DFT results

AlB2-type ZrB2 (space group P6/mmm) by optB88-vdW -> lattice parameter a 3.169 Å, lattice parameter c 3.563 Å [measured: a = 3.17, c = 3.532 Å (polycrystal, X-ray diffraction)]
2H-AlN by RPBE (remark: without LO-TO splitting) -> highest-frequency Γ mode without LO–TO splitting 695 cm-1 [measured: AlN (F-43m): highest zone-centre phonon 646 cm⁻¹ (film, infrared spectroscopic ellipsometry)]
YbTe (space group Fm$\bar{3}$m, no. 225) by revPBE -> elastic modulus C$_{33}$ 86.5 GPa, elastic modulus C$_{44}$ 18.4 GPa, elastic modulus C$_{66}$ 18.4 GPa
skutterudite CoAs$_3$, r²SCAN-relaxed geometry by r²SCAN0 -> calculated energy gap 1.27 eV [measured: band gap 0.18 eV (skutterudite, polycrystal, hot-pressed, thermal gap from resistivity)]
In$_2$BP$_3$O$_{12}$ (space group P6$_3$/m, no. 176) by AM05 -> V/N 12.9 A^3/atom [measured: volume 12.42 Å³/atom (293 K, diffraction)]
MgGa2S4 (space group C2/c) by r²SCANh -> V/N 21.0 A^3/atom [measured: volume 20.81 Å³/atom (diffraction)]
calomel (HgCl) by PBE0 -> calculated energy gap 4.70 eV [measured: band gap 3.5 eV]
zinc-blende AlAs by RPBE -> V/N 24.0 A^3/atom [measured: volume 22.67 Å³/atom (diffraction)]
chalcopyrite CuInTe$_2$, cell and ions relaxed in r2SCAN+rVV10 by r²SCANh -> calculated minimum direct energy gap 1.01 eV [measured: band gap 0.95 eV (chalcopyrite, 298 K)]
Au (space group Fm$\bar{3}$m, no. 225) by r²SCAN -> longitudinal sound velocity 3.09 km/s [measured: longitudinal speed of sound 3.24 km/s (approximate)]
bertrandite (Be$_4$Si$_2$O$_7$(OH)$_2$) by HSE06+D3 -> elastic modulus C$_{33}$ 240 GPa, elastic modulus C$_{44}$ 98.6 GPa, elastic modulus C$_{66}$ 66.2 GPa
CaAlSiN$_3$ (space group Cc, no. 9) by PBE+D3 -> lattice parameter a 9.846 Å, lattice constant b 5.649 Å, lattice parameter c 5.033 Å, lattice angle β 90.15 deg
CsErZnSe3 (space group Cmcm) by PBEsol -> lattice parameter a 4.075 Å, lattice constant b 15.792 Å, lattice parameter c 10.725 Å [measured: a = 4.117, b = 15.816, c = 10.857 Å (153 K, diffraction, on the paper's own axes)]
Cu$_6$Sn$_5$ (space group C2/c, no. 15) by LDA -> lattice parameter a 10.795 Å, lattice constant b 7.157 Å, lattice parameter c 9.673 Å, lattice angle β 98.61 deg [measured: a = 11.022, b = 7.282, c = 9.827 Å (on the paper's own axes)]
BaGa2Ge2O8 (space group P21/c) by r²SCAN0 (remark: of the electrons alone, at long wavelengths) -> real part of the refractive index 1.63, birefringence 0.0191
NaBa$_2$Cu$_3$S$_5$ (space group C2/m, no. 12), r²SCAN-relaxed geometry by DD-RSH-CAM with spin-orbit coupling -> calculated energy gap 2.29 eV